{"compound": "SnPF", "space_group": "P-6m2", "method": "DFT-PBEsol", "atomic volume [A^3/atom]": 16.0}
{"compound": "α-titanium", "system": "(0001) plane strained biaxially by +2.4%", "method": "DFT (LDA)", "atomic volume [A^3/atom]": 16.7, "observed": "unstrained Ti (P63/mmc): volume 17.64 Å³/atom (diffraction)"}
{"compound": "MgZn3O4", "space_group": "Cm", "method": "DFT-PBEsol", "atomic volume [A^3/atom]": 11.8}
{"compound": "GaAl2PAs2", "space_group": "I-4m2", "system": "+2% biaxial strain in the (001) plane", "method": "GFN1-xTB (tight binding)", "atomic volume [A^3/atom]": 22.5}
{"compound": "MoO₉W₂", "space_group": "#65", "system": "(001) plane strained biaxially by +0.8%", "method": "PW91", "atomic volume [A^3/atom]": 15.6}
{"compound": "zirconium titanate", "space_group": "#119", "method": "DFT-r2SCAN", "atomic volume [A^3/atom]": 12.9}
{"compound": "HfWO5", "space_group": "Pmn21", "system": "+2% biaxial strain in the (010) plane", "method": "PET-OMat-S (machine-learned potential)", "remark": "doubtful", "atomic volume [A^3/atom]": 15.1}
{"compound": "B2 LuMg", "method": "vdW-DF-cx", "atomic volume [A^3/atom]": 25.0, "observed": "volume 25.33 Å³/atom (diffraction)"}